First-principles data

Measurements on Ag2Lu (I4/mmm) find a = 3.628, c = 9.113 Å (MoSi2 type).
Task: estimate the vdW-DF3-opt2 result for Ag2Lu in I4/mmm, No. 139.
Answer: unit-cell edge length a 3.633 angstrom and c 9.071 angstrom

When GaSb (F-43m) is measured, a = 6.09 Å (cubic, single crystal).
Task: estimate the HSE06 result for GaSb-I.
Answer: unit-cell edge length a 6.140 angstrom

Experiment gives LaAgSb2 (P4/nmm) a = 4.39, c = 10.84 Å (tetragonal high-temperature phase).
Q: What does LDA give for LaAgSb2 in P4/nmm?
A: The unit-cell edge length a is 4.344 angstrom and the c is 10.546 angstrom.

Experiment gives ZnS2 (Pa-3) a = 5.954 Å (pyrite, synthesized under high pressure).
Task: estimate the vdW-DF-cx result for ZnS2 in Pa-3.
Answer: unit-cell edge length a 5.914 angstrom

Q: What does r2SCAN+D3 give for Ba8Sn4S15 in Pca21?
A: The unit-cell edge length a is 28.725 angstrom, the b-axis lattice constant is 8.516 angstrom and the c is 25.436 angstrom.

In experiments on CaCl2 (Pnnm), a = 6.261, b = 6.429, c = 4.167 Å (298 K, X-ray powder diffraction, on the paper's own axes).
Task: estimate the r2SCAN+D4 result for orthorhombic CaCl2 in Pnnm.
Answer: unit-cell edge length a 6.189 angstrom, b-axis lattice constant 6.467 angstrom and c 4.140 angstrom

Experiment gives TeYb (Fm-3m) a = 6.36 Å.
Q: What does vdW-DF2 give for TeYb in Fm-3m, No. 225?
A: The unit-cell edge length a is 6.505 angstrom.

In experiments on AlH3 (R-3c), a = 4.449, c = 11.804 Å (powder).
Task: estimate the OFR2 result for AlH3 in R-3c, No. 167.
Answer: unit-cell edge length a 4.386 angstrom and c 11.746 angstrom

Experimentally, CuInO2 (R-3m) has a = 3.292, c = 17.388 Å (delafossite).
Q: What does PBE give for delafossite CuInO2 in R-3m?
A: The unit-cell edge length a is 3.359 angstrom and the c is 17.469 angstrom.

Experimentally, BaO3Ru (R-3m) has a = 5.748, c = 21.578 Å (9-layer polytype, synchrotron X-ray powder diffraction).
Task: estimate the RPBE result for 9R-BaO3Ru.
Answer: unit-cell edge length a 5.866 angstrom and c 22.109 angstrom

Experiment gives NaAl11O17 (P63/mmc) a = 5.58, c = 22.45 Å (β-alumina).
Task: estimate the vdW-DF3-opt2 result for NaAl11O17 in P63/mmc.
Answer: unit-cell edge length a 5.625 angstrom and c 22.680 angstrom

In experiments on Al3U (Pm-3m), a = 4.287 Å (cubic).
Q: What does r2SCANh give for L12 Al3U?
A: The unit-cell edge length a is 4.286 angstrom.

In the lab, Be (P63/mmc) shows a = 2.286, c = 3.587 Å (hcp, single crystal, 293 K, 99.0% Be, X-ray diffraction).
Task: estimate the AM05 result for Be in P63/mmc, No. 194.
Answer: unit-cell edge length a 2.261 angstrom and c 3.562 angstrom

Measurements on As2BaMn2 (I4/mmm) find a = 4.163, c = 13.448 Å (ThCr2Si2-type tetragonal, powder X-ray diffraction).
Task: estimate the BLYP result for As2BaMn2 in I4/mmm, No. 139.
Answer: unit-cell edge length a 4.185 angstrom and c 13.716 angstrom

Task: estimate the r2SCAN+D4 result for BiGeRbS4 in P21/c, No. 14.
Answer: unit-cell edge length a 6.600 angstrom, b-axis lattice constant 6.823 angstrom, c 17.890 angstrom and beta 108.18 degrees

Task: estimate the PBE result for Rh2SnTi in I4/mmm, No. 139.
Answer: unit-cell edge length a 4.145 angstrom and c 7.382 angstrom

In experiments on CdSiAs2 (I-42d), a = 5.884, c = 10.882 Å (chalcopyrite, 298 K).
Task: estimate the r²SCAN result for chalcopyrite CdSiAs2 in I-42d.
Answer: unit-cell edge length a 5.926 angstrom and c 10.901 angstrom

Experimentally, Hf3N4 (I-43d) has a = 6.701 Å (powder X-ray diffraction).
Q: What does vdW-DF-cx give for cubic Hf3N4 in I-43d?
A: The unit-cell edge length a is 6.662 angstrom.

In the lab, CrP4 (C2/c) shows a = 5.192, b = 10.761, c = 5.77 Å (powder X-ray diffraction, on the paper's own axes).
Q: What does AM05 give for CrP4 in C2/c?
A: The unit-cell edge length a is 5.136 angstrom, the b-axis lattice constant is 10.628 angstrom, the c is 5.603 angstrom and the beta is 110.02 degrees.

When TaFe2 (P63/mmc) is measured, a = 4.82 Å (hP12).
Q: What does revPBE give for TaFe2 in P63/mmc?
A: The unit-cell edge length a is 4.812 angstrom and the c is 7.931 angstrom.

As measured, Ba5Nb4O15 (P-3m1) has a = 5.79, c = 11.75 Å (Ba5Ta4O15 type).
Task: estimate the r2SCAN+rVV10 result for Ba5Nb4O15 in P-3m1, No. 164.
Answer: unit-cell edge length a 5.790 angstrom and c 11.756 angstrom

Experimentally, CaO3Sn (Pnma) has a = 3.93 Å (E2_1 (perovskite type), on the paper's own axes).
Task: estimate the LDA result for perovskite CaO3Sn.
Answer: unit-cell edge length a 5.637 angstrom, b-axis lattice constant 7.804 angstrom and c 5.442 angstrom

As measured, TiC (Fm-3m) has a = 4.329 Å (NaCl (B1) type, stoichiometric composition).
Q: What does r2SCAN+rVV10 give for rock-salt TiC in Fm-3m?
A: The unit-cell edge length a is 4.321 angstrom.

Q: What does revTPSS give for AsISe in P21/c, No. 14?
A: The unit-cell edge length a is 9.111 angstrom, the b-axis lattice constant is 3.990 angstrom, the c is 13.712 angstrom and the beta is 132.70 degrees.